First-principles data

Compound, Space group, System, Method, Remark, Calculated minimum direct energy gap [eV], experiment
InO7ScSi2, "C2, No. 5", under 6 GPa, DFT-HSE06, -, 5.678, -
WMo3Te8, Pmm2, -, TASK, -, 1.075, -
Au3CsSe2, "P-3m1, No. 164", -1.5% isotropic strain within the (10-10) plane, HSE06@PBE, -, 2.300, -
GeS, -, "sheet, in-plane strain: -2.4%, biaxial", DFT-r2SCAN, -, 1.834, -
SSeSn, "Cc, No. 9", -, PBE+D3(BJ), -, 1.132, -
Ta3NbO10, Cm, -, HSE06@PBE, -, 3.798, -
Ge2Sb2Se5, "Cm, No. 8", "ε_biax = +1.6% in the (010) plane, all other strains zero", DFT (LDA), doubtful: the gap is so narrow that the bands may be crossed or inverted, 0.303, -
FeSeTe, "Pmn2_1, No. 31", -, DFT-HSE06, -, 1.492, -
BiO4Sb, "Cmmm, No. 65", -, GW (G0W0@PBE), -, 3.047, -
O6Pb2TiZr, "P4mm, No. 99", -, DFT-PBE, -, 2.439, -
GeSc2Te4, "I-4m2, No. 119", -, DFT-PBE, -, 0.195, -
layered perovskite KLaO4Ti, -, -, DFT-r2SCAN, -, 3.007, band gap = 4.09 eV (powder)